Computed values

ScSrAs in P4/nmm, #129 by r2SCAN+rVV10 → density of states within about 0.4 eV of the Fermi level 0.787 states/eV per atom
Al$_{4}$Ga$_{3}$Ba in P4/mmm, #123, neutral Ga monovacancy (5-fold site), supercell size: 32 atoms by HSE06 → density of states within about 0.4 eV of the Fermi level 0.238 states/eV per atom
AlAuTi in I4mm, #107, In-for-Al substitution, 1 out of 9 by OFR2 → density of states within about 0.4 eV of the Fermi level 0.611 states/eV per atom
Ca2Pt4Zn3Ga in P-4m2, neutral Pt vacancy (site 2 of 3), 30-atom cell by HSE06 → density of states within about 0.4 eV of the Fermi level 0.288 states/eV per atom
Pt8AgAu in P2/m by r2SCAN → density of states within about 0.4 eV of the Fermi level 1.168 states/eV per atom, shear modulus (Hill average) 53.84 GPa, Young's modulus (Hill average) 150.1 GPa, energy of mixing from Pt4Ag and Pt4Au in the R-3m structure -6.981 meV/atom, Poisson's ratio (Hill average) 0.394, longitudinal speed of sound in a polycrystal 3.938 km/s
Mg4Rh7As6 in Im-3m by LDA → density of states within about 0.4 eV of the Fermi level 0.358 states/eV per atom
AlPtLi$_{2}$ in F$\bar{4}$3m, #216, neutral Li-on-Pt antisite defect, supercell size: 64 atoms by r2SCAN → density of states within about 0.4 eV of the Fermi level 0.329 states/eV per atom
NiPt$_{3}$Ca$_{2}$Ge$_{4}$ in P$\bar{4}$m2, #115 by r2SCAN → density of states within about 0.4 eV of the Fermi level 0.467 states/eV per atom
NbTi$_{2}$HfN$_{4}$ in P4mm, #99, As-for-N substitution (next to 1 Hf, 4 Nb and 1 Ti), 1 out of 16 by HSE03 → density of states within about 0.4 eV of the Fermi level 0.257 states/eV per atom
Ti3Te2Se2 in Pm by PBEsol → density of states within about 0.4 eV of the Fermi level 0.609 states/eV per atom
A15 niobium stannide in Pm$\bar{3}$n, #223 by r2SCAN+SOC → density of states within about 0.4 eV of the Fermi level 1.107 states/eV per atom
Ti3Ta3Si4 in C2, Sb substituting for Si (site 3 of 3), 1 in 12 by HSE06 → density of states within about 0.4 eV of the Fermi level 0.268 states/eV per atom
Al$_{3}$AgTi$_{2}$ in P3m1, #156 by r2SCAN+SOC → density of states within about 0.4 eV of the Fermi level 0.633 states/eV per atom
Cu$_{2}$Ag$_{3}$ in R$\bar{3}$m, #166 by r2SCAN+rVV10 → density of states within about 0.4 eV of the Fermi level 0.279 states/eV per atom
In$_{3}$Ag$_{4}$Au$_{5}$ in Cm, #8, neutral Au-on-Ag antisite defect (next to 3 Ag, 6 Au and 3 In), supercell size: 36 atoms by PBEsol (remark: doubtful) → density of states within about 0.4 eV of the Fermi level 0.264 states/eV per atom
InCu in I4/m, #87, neutral In interstitial, supercell size: 24 atoms by PBEsol → density of states within about 0.4 eV of the Fermi level 0.354 states/eV per atom
Fe$_{2}$Sr$_{3}$O$_{4}$Cl$_{2}$ in I4/mmm, #139, neutral Sr monovacancy (8-fold site), supercell size: 33 atoms by PBEsol → density of states within about 0.4 eV of the Fermi level 0.354 states/eV per atom, spin polarisation near the Fermi level -63.10 %, net spin moment of the cell 20.62 μB, largest spin moment on one atom 2.978 μB
Be12Nb in I4/mmm, neutral Be vacancy (10-fold site), 52-atom cell by MS-PBEl → density of states within about 0.4 eV of the Fermi level 0.207 states/eV per atom
Hg$_{3}$AgScY in P1, #1 by PBEsol (remark: doubtful: the cells may differ in a second way, such as a distortion that only some of them made, so their differences needn't come from the stated change) → density of states within about 0.4 eV of the Fermi level 0.521 states/eV per atom
SnCo$_{2}$Mg in P4/mmm, #123, In-for-Sn substitution, 1 out of 8 by r2SCAN → density of states within about 0.4 eV of the Fermi level 0.852 states/eV per atom, spin polarisation near the Fermi level -43.12 %, net spin moment of the cell 12.22 μB, largest spin moment on one atom 0.984 μB
MoNb$_{4}$CN$_{4}$ in P3m1, #156, neutral Nb monovacancy (site 4 of 4), supercell size: 40 atoms by LDA → density of states within about 0.4 eV of the Fermi level 0.295 states/eV per atom
B20 AlPt, Ag-for-Pt substitution, 1 out of 16 by LDA → density of states within about 0.4 eV of the Fermi level 0.131 states/eV per atom
BaZn2GaP in I4mm, neutral P vacancy, 25-atom cell by HSE06 → density of states within about 0.4 eV of the Fermi level 0.205 states/eV per atom
CoIr$_{2}$Sc$_{3}$ in P$\bar{3}$m1, #164, Zr-for-Sc substitution (next to 1 Co and 7 Ir), 5.56% Zr doping by HSE06 → density of states within about 0.4 eV of the Fermi level 0.268 states/eV per atom, largest spin moment on one atom 1.631 μB
Co$_{3}$MgO$_{6}$ in C2/m, #12 by r2SCAN+rVV10 → density of states within about 0.4 eV of the Fermi level 0.490 states/eV per atom, spin polarisation near the Fermi level -61.98 %, largest spin moment on one atom 0.268 μB
V5Al2C3 in R-3m, neutral C interstitial, 40-atom cell by r2SCAN+D3(BJ)-ATM → density of states within about 0.4 eV of the Fermi level 0.502 states/eV per atom
GaZnTiZr in I$\bar{4}$m2, #119, Li-for-Ga substitution, 12.5% Li doping by HSE06 → density of states within about 0.4 eV of the Fermi level 0.603 states/eV per atom
SnCd$_{2}$Ag$_{2}$Au$_{4}$ in C2/m, #12 by r2SCAN+SOC → density of states within about 0.4 eV of the Fermi level 0.293 states/eV per atom
NbTiCN in P$\bar{6}$m2, #187 by mTASK → density of states within about 0.4 eV of the Fermi level 0.448 states/eV per atom
FeCo$_{2}$Si in Fm$\bar{3}$m, #225 by r2SCAN → density of states within about 0.4 eV of the Fermi level 0.389 states/eV per atom, spin polarisation near the Fermi level -29.93 %, largest spin moment on one atom 3.055 μB [measured: ordered moment = 2.6 μB (L2_1 full Heusler, for Fe, 300 K, XMCD at L2)]
Ta2WSnS8 in P1, N substituting for S (site 4 of 8), 1 in 16 by rVV10 → density of states within about 0.4 eV of the Fermi level 0.332 states/eV per atom
Zr$_{2}$Hf$_{2}$C$_{3}$O in R$\bar{3}$m, #166 by HSE06 → density of states within about 0.4 eV of the Fermi level 0.247 states/eV per atom